Within RPA@r²SCAN, ordered Sc0.25Al0.75N (space group Amm2) (C2 order) is found to have a ΔHf of -1.52 eV atom⁻¹.
the Co-Cu-Al compound CoCuAl6 (space group P-6m2) was studied in LAK (remark: doubtful: it includes the strain energy of another functional's geometry), where its ΔHf equals -0.08 eV atom⁻¹.
Co3Pd2Fe3 (space group P3m1) was studied in r²SCAN (remark: doubtful: it includes the strain energy of another functional's geometry), where its ΔHf equals 0.09 eV atom⁻¹.
Within r²SCAN, Pb4Zn4Se7Te (space group P3m1) is found to have a ΔHf of -0.58 eV atom⁻¹.
the rubidium vanadium nitride RbVN2 (space group Fd-3m) was studied in PET-MAD-S 1.6 (machine-learned potential), where its ΔHf equals -0.98 eV atom⁻¹.
Within optB88-vdW, Zr3Ir2RhGa3 (space group P-62m) (remark: doubtful: it includes the strain energy of another functional's geometry) is found to have a ΔHf of -0.86 eV atom⁻¹.
Within HSE06, the hafnium vanadium silicide HfVSi (space group P4/nmm) (remark: doubtful: it includes the strain energy of another functional's geometry) is found to have a ΔHf of -0.85 eV atom⁻¹.
the lithium nickel oxide LiNiO2 (space group C2/c) was studied in AM05 (remark: doubtful: it includes the strain energy of another functional's geometry), where its ΔHf equals -1.29 eV atom⁻¹. In the lab, LiNiO2 (R-3m) shows a formation enthalpy of -593.2 kJ/mol (powder, 298 K, high-temperature oxide melt drop solution calorimetry).
Within r²SCAN, AgCuSe2SiTe2Zn (space group C2) is found to have a ΔHf of -0.31 eV atom⁻¹.
Within RPA@r²SCAN, the Sc-Au compound Sc2Au (space group I4/mmm) is found to have a ΔHf of -0.49 eV atom⁻¹.
Hf4Si5Ge3 (space group Cm) was studied in PET-OMat-S (machine-learned potential), where its ΔHf equals -0.50 eV atom⁻¹.
Within N12, GePt4S4Se (space group R3m) is found to have a ΔHf of 0.09 eV atom⁻¹.
Within SCAN, Ge2Mg2STe3 (space group P4/mmm) (remark: doubtful: it includes the strain energy of another functional's geometry) is found to have a ΔHf of -0.55 eV atom⁻¹.
Within MS2, Hf2S2Se4W (space group P3m1) (remark: doubtful: it includes the strain energy of another functional's geometry) is found to have a ΔHf of -0.95 eV atom⁻¹.
Within MACE-MPA-0 (machine-learned potential), the zirconium cobalt phosphide ZrCo2P2 (space group I4/mmm) is found to have a ΔHf of -0.91 eV atom⁻¹.
Within PBEsol, Hf2RuPdP2 (space group P-4m2) is found to have a ΔHf of -0.81 eV atom⁻¹.
Within LDA, the W-Ir-Rh-Co compound W4Ir3RhCo2 (space group C2) (remark: doubtful: it includes the strain energy of another functional's geometry) is found to have a ΔHf of -0.13 eV atom⁻¹.
Within SG4, ordered Sn0.0625Ge0.125Si0.8125 (space group P-42m) is found to have a ΔHf of 0.04 eV atom⁻¹.
Within TM, Ti3Ru2Al (space group P4/mmm) (remark: doubtful: it includes the strain energy of another functional's geometry) is found to have a ΔHf of -0.61 eV atom⁻¹.
CePt2Al2 (space group P4/nmm) was studied in PBEsol, where its ΔHf equals -1.02 eV atom⁻¹.
Within r²SCAN, the zirconium chromium tungsten nitride Zr2CrWN4 (space group C2/m) is found to have a ΔHf of -1.19 eV atom⁻¹.
Cs4HfO4 (space group C2/m) was studied in LDA (remark: doubtful: it includes the strain energy of another functional's geometry), where its ΔHf equals -2.11 eV atom⁻¹.
the Ni-Au-Cu-Sn compound Ni3Au2CuSn2 (space group Pm) was studied in WC (remark: doubtful: it includes the strain energy of another functional's geometry), where its ΔHf equals 0.02 eV atom⁻¹.
Within MACE-MPA-0 (machine-learned potential), Al6Ba4O12S (space group I-43m) is found to have a ΔHf of -3.09 eV atom⁻¹.
Within PBEsol+D3, O2S2SnSr2 (space group C2/m) is found to have a ΔHf of -2.15 eV atom⁻¹.
Within PBEsol, AgIn4LiSn2Sr2 (space group Amm2) is found to have a ΔHf of -0.42 eV atom⁻¹.
Within PBEsol, CdSnGePAs (space group P1) is found to have a ΔHf of -0.02 eV atom⁻¹.
the Sr-Ca-Ir compound Sr2Ca3Ir2 (space group C2/m) was studied in r²SCAN, where its ΔHf equals -0.24 eV atom⁻¹.
Within PBEsol, the iron nickel arsenide FeNi5As (space group P4/mmm) is found to have a ΔHf of -0.12 eV atom⁻¹.
Within SCAN, Al4CdIn3Ir4Rh4 (space group P-43m) (remark: doubtful: it includes the strain energy of another functional's geometry) is found to have a ΔHf of -0.61 eV atom⁻¹.
the Ir-Zn-Ga compound Ir2ZnGa (space group Fm-3m) was studied in LDA, where its ΔHf equals -0.36 eV atom⁻¹.
Within r²SCAN, Sr2LuNbO6 (space group C2/m) is found to have a ΔHf of -3.44 eV atom⁻¹.